- monoclinic Y₂FeC₂(001) slab [C2/m, #12], 11.3 Å film: HSE12s theoretical band gap 0.0 eV
- Ag3Cd [Pm-3m]: OFR2 theoretical band gap 0.0 eV
- tetragonal Mn₂Pd₃(101) slab [I4/mmm, #139], 9.0 Å film: PBEsol+DMFT (remark: not the ground state) theoretical band gap 0.0 eV
- rhombohedral Ru₆Pt(11-20) slab [R-3m, #166], 6.7 Å film: r2SCAN meta-GGA theoretical band gap 0.0 eV
- WSnS3Se [Imm2], (110) surface, 15.3 Å film: HSE06 hybrid DFT theoretical band gap 0.0 eV
- tetragonal IrFe₈ [I4/mmm, #139]: HSE06 hybrid DFT theoretical band gap 0.0 eV
- tetragonal CoPt₂Ni(110) slab [P4/mmm, #123], 7.5 Å film: DFT (PBEsol) theoretical band gap 0.0 eV
- Nb5WMn4 [P4/mmm], (101) surface, 12.0 Å film: HSE06 hybrid DFT theoretical band gap 0.0 eV
- Lu3Ru2Ni [P4/mmm]: HISS theoretical band gap 0.0 eV
- tetragonal TiIrO₄(110) slab [I4₁md, #109], 4.6 Å film: HSE06 hybrid DFT theoretical band gap 0.0 eV
- ScNbB3 [Cmcm], (001) surface, 9.3 Å film: HSE06 hybrid DFT theoretical band gap 0.0 eV
- orthorhombic V₂TiO₅(001) slab [Cmcm, #63], 4.9 Å film: PBEsol+DMFT theoretical band gap 1.1 eV
- LaIrZn [Imma]: HSE12s theoretical band gap 0.0 eV
- monoclinic Ba₂ThCu₂S₅ [C2/m, #12]: HSE06 hybrid DFT theoretical band gap 1.9 eV; vs experiment: band gap 1.86 eV (single crystal, single-crystal optical measurement)
- Fe₄Al₃, (001)-oriented film, about 10 Å thick ({100} on the underlying cubic axes), with In for the outermost Al: AM05 theoretical band gap 0.0 eV
- tetragonal SrInP(100) slab [P4/nmm, #129], 10.7 Å film: HSE06 hybrid DFT theoretical band gap 0.0 eV